Computed values

rhombohedral potassium niobate, +0.75% uniaxial strain along [1-100] by HSEsol (remark: doubtful: the cells may differ in a second way, such as a distortion that only some of them made, so their differences needn't come from the stated change) => calculated band-gap energy 3.55 eV
Rh3Pd3Zn3InGa2 (Cmm2), at 2 GPa by MACE-MPA-0 (machine-learned potential) => lowest Γ-point phonon frequency excluding acoustic modes (imaginary reported as negative) 58.78 1/cm
Cs<sub>2</sub>SbO<sub>3</sub>F (I4mm, No. 107) by PBEsol+D3 (remark: without LO-TO splitting) => ω<sub>max</sub>(Γ) 666 1/cm
PdWP<sub>2</sub> (P6<sub>3</sub>/mmc, No. 194) by SOGGA => enthalpy of formation -0.47 eV atom⁻¹
Ta<sub>3</sub>Si (I4/mmm, No. 139), on the lattice of Zr3Si by r2SCAN+rVV10 => density of electronic states g(E) within roughly 0.2 eV on either side of the Fermi level 1.173 states/eV per atom, average electron speed at the Fermi level 2.556 10⁵ m/s
bismuth oxytelluride (I4/mmm, No. 139) by PET-OMAD-S (machine-learned potential) => elastic stiffness constant C<sub>44</sub> 27.22 GPa, isotropic Poisson ratio (VRH) 0.302, v<sub>L</sub> (polycrystal) 3.610 km/s, polycrystalline shear wave velocity 1.924 km/s, Debye temperature Θ<sub>D</sub> from the average sound velocity 236.4 K
MnGaGe (P4/nmm), -1.6% uniaxial strain along [100] by LDA+SOC => magnetic moment per atom 0.67 μB per atom; vs expt.: unstrained MnGaGe (P4/nmm): saturation moment per atom = 0.5533 μB (4.2 K, saturation magnetization)
Ca<sub>2</sub>Mg<sub>3</sub>La (P4/mmm, No. 123) by DFT (PBEsol) => lowest Γ-point phonon frequency excluding acoustic modes (imaginary reported as negative) 78.16 1/cm, basal-plane resistivity due to electron-phonon scattering at 300 K 55.26 uOhm cm, e-ph resistivity at 300 K (I ∥ c) 93.02 uOhm cm, electron-phonon coupling constant λ 0.822, 300 K electron mean free path 4.052 nm
RhGaBr<sub>6</sub> (C2, No. 5) by r2SCAN+D3(BJ) => enthalpy of formation -0.95 eV atom⁻¹
SnCd<sub>2</sub>ZnO<sub>4</sub> (Imma, No. 74) by HISS+SOC => calculated band-gap energy 0.92 eV
AgHg<sub>2</sub>GaTe<sub>4</sub> (I-42m, No. 121), +1.2% biaxial strain in the (001) plane by BEEF-vdW => lowest Γ-point phonon frequency excluding acoustic modes (imaginary reported as negative) 17.58 1/cm
Zn<sub>3</sub>SnSe<sub>4</sub> (I-42m, No. 121) by DFT (PBEsol) => calculated band-gap energy 0.51 eV
SnPtS<sub>2</sub>Se<sub>2</sub> (C2/m, No. 12), +1.6% uniaxial strain along [001], other dimensions held by rVV10 => lowest Γ-point phonon frequency excluding acoustic modes (imaginary reported as negative) 78.55 1/cm
LiTl<sub>4</sub>Br<sub>3</sub>I<sub>2</sub> (C2/m, No. 12) by PET-MAD-S 1.6 (machine-learned potential) (remark: without LO-TO splitting) => ω<sub>max</sub>(Γ) 327 1/cm
SrFe<sub>2</sub>O<sub>6</sub> (P-31m, No. 162) by DFT (PBEsol) (remark: not the ground state) => enthalpy of formation -1.65 eV atom⁻¹
BaInGeH (P3m1, No. 156) by DD-RSH-CAM => calculated smallest valence-to-conduction band gap at the same k-point 0.650 eV
aluminum niobate (I-4m2, No. 119), -2% biaxial strain in the (001) plane by hybrid DFT (HSE06) => calculated smallest valence-to-conduction band gap at the same k-point 3.071 eV
NbFe<sub>2</sub>In (Fm-3m, No. 225) by DFT (r2SCAN) => lowest Γ-point phonon frequency excluding acoustic modes (imaginary reported as negative) 196.4 1/cm
Sc3GaN4 (Cmmm) by DFT (r2SCAN) => enthalpy of formation -1.67 eV atom⁻¹
Hf<sub>2</sub>PdAl<sub>3</sub> (R-3m, No. 166) by RPA@r2SCAN => enthalpy of formation -0.62 eV atom⁻¹
BaSrGa<sub>2</sub>Si<sub>2</sub> (Pmm2, No. 25) by GAM => density of electronic states g(E) within roughly 0.4 eV on either side of the Fermi level 0.456 states/eV per atom, mixing enthalpy with respect to P-6m2 SrGaSi and P-6m2 BaGaSi 9.135 meV/atom
ZnSeF (C2), +0.8% biaxial strain in the (001) plane by MACE-MPA-0+D3(BJ) (machine-learned potential) (remark: without LO-TO splitting) => ω<sub>max</sub>(Γ) 430 1/cm
Ti<sub>2</sub>Sn (Cmmm, No. 65) by SevenNet-0 (machine-learned potential) (remark: without LO-TO splitting) => ω<sub>max</sub>(Γ) 210 1/cm
Ga<sub>4</sub>SnGe<sub>3</sub>Se<sub>4</sub> (Cm, No. 8) by rVV10 => density 4.859 g/cm3, average distance from each atom to its closest neighbor 2.517 Å, cell parameter a 22.71 Å, b 4.028 Å, cell parameter along the c axis 6.996 Å, conventional unit cell angle β 95.75 deg
Rb<sub>2</sub>NaP (P6<sub>3</sub>/mmc, No. 194), -0.75% biaxial strain in the (0001) plane by rSCAN => mean atomic volume 33.6 Å3/atom
CaGa<sub>4</sub> (I4/mmm, No. 139) by hybrid DFT (HSE06) => enthalpy of formation -0.38 eV atom⁻¹
Pb<sub>2</sub>AlNbO<sub>6</sub> (Fm-3m, No. 225) by hybrid DFT (HSE06) => calculated band-gap energy 3.68 eV
BaScAs (P4/nmm, No. 129) by DFT (PBEsol) => mean atomic volume 31.8 Å3/atom
RbAcSeTe (R3m, No. 160) by DFT (PBEsol) => elastic stiffness constant C<sub>33</sub> 39.94 GPa, elastic stiffness constant C<sub>44</sub> 16.78 GPa, isotropic Poisson ratio (VRH) 0.262, v<sub>L</sub> (polycrystal) 2.966 km/s, polycrystalline shear wave velocity 1.684 km/s, Debye temperature Θ<sub>D</sub> from the average sound velocity 165.0 K
Br<sub>4</sub>ICl<sub>3</sub> (Imm2, No. 44) by HSE06+D3(BJ) (remark: doubtful: it relaxed to a cell whose proportions differ from the given one's by over 8%) => electron effective mass m* 1.25 mₑ
CsKNa<sub>3</sub>H<sub>5</sub> (Cm, No. 8) by DFT (PBEsol) => direction-averaged optical dielectric constant 3.178, polarization-averaged long-wavelength refractive index 1.783
CaAgZn2 (R3m) by DFT (PBEsol) (remark: without LO-TO splitting) => ω<sub>max</sub>(Γ) 199 1/cm